Simulation summary

Within DFT-PBEsol, TbYAl₄ in P6/mmm, hexagonal (+2.4% biaxial (112̄0) strain at constant perpendicular cell length) is found to have an average DOS within approximately ±0.2 eV of the Fermi level of 1.579 states/eV per atom, a spin polarization near the Fermi level of -72.49 %, a largest on-site spin moment of 5.941 Bohr magnetons, an elastic strain energy of 11.81 meV/atom and a mean in-plane stress (negative in compression) of 3.838 GPa.
RuO₂ in P4₂/mnm, tetragonal ((001) in-plane biaxial strain of +1.2%) was studied in DFT-r2SCAN, where its strain perpendicular to the (001) plane equals -0.873 %.
Within DFT-r2SCAN, a free-standing 2D crystal of Bi₂SeTe₂ is found to have an ionization energy of 5.69 eV.
Within DFT-r2SCAN, ordered Ag₂Se₀.₅Te₀.₅ in Pc, monoclinic (at a pressure of 1 GPa) is found to have a cell parameter a of 7.807 Å, a length of lattice vector b of 4.402 Å, a lattice constant c of 8.913 Å, a mass density of 8.237 g/cc, a mean nearest-neighbour distance of 2.756 Å and a shortest center-to-vertex distance in the Te coordination polyhedron of 2.768 Å.
Within DFT-PBE, Mg4CdTe5 in R3m is found to have an average electron effective mass of 0.15 m_0.
CaMgAsI in Pmm2, orthorhombic ((001) in-plane biaxial strain of +2%) was studied in HSE06@PBE, where its calculated band gap equals 1.80 eV.
Within AM05, CsRbZrF6 in P-3m1 (P-3m1 order with 0% unlike pairs) (remark: doubtful: it includes the strain energy of another functional's geometry) is found to have a relative energy vs. P3m1 ordering of -1.713 meV/atom.
tetragonal perovskite SrRuO₃ in I4/mcm, tetragonal (uniaxially strained by +2.4% along [100], zero transverse strain) was studied in DFT-PBEsol, where its net magnetic moment μ equals 0.32 Bohr magnetons per atom. In experiments on unstrained SrRuO3 (orthorhombic perovskite, Pnma), the saturation moment per atom is 0.32 μB (single crystal, magnetization).
Within vdW-DF-cx, HfCrCN in R3m, rhombohedral (lattice fixed to that of HfWCN) is found to have a net magnetic moment μ of 0.63 Bohr magnetons per atom.
Within MACE-MPA-0 (machine-learned potential), YGa2InN4 in I-4m2 is found to have a cell volume per atom of 12.1 A^3/atom.
Within PET-OMat-S (machine-learned potential), TaCrN₂ in P3m1, trigonal is found to have an elastic modulus C44 of 31.69 GPa, a Poisson's ratio from the Hill-averaged bulk and shear moduli of 0.400, a longitudinal sound velocity v_l (polycrystalline) of 5.367 km s⁻¹, an isotropic aggregate V_S of 2.189 km s⁻¹ and a θ_D from the mean sound velocity of 322.6 K.
Within DFT-PBEsol, LaScO₃ in P2₁/m, monoclinic (lattice fixed to that of LaYO₃) (remark: without LO-TO splitting) is found to have a highest Γ-point phonon frequency of 571 cm-1.
Within DFT-r2SCAN, hcp Ag is found to have an average DOS within approximately ±0.2 eV of the Fermi level of 0.277 states/eV per atom and a mean Fermi velocity ⟨v_F⟩ of 13.77 10⁵ m/s.
Within optB88-vdW, Zn₃TlPAs₂ in P6̄m2, hexagonal ((0001) in-plane biaxial strain of +1%) is found to have a cell volume per atom of 23.2 A^3/atom.
Within DFT-PBEsol, BaSeS in Cc is found to have an E_form of -1.40 eV/atom.
GeSi2 in P-3m1 (+1% biaxial strain in the (0001) plane) was studied in GW (G0W0 from PBEsol), where its calculated band gap equals 0.82 eV.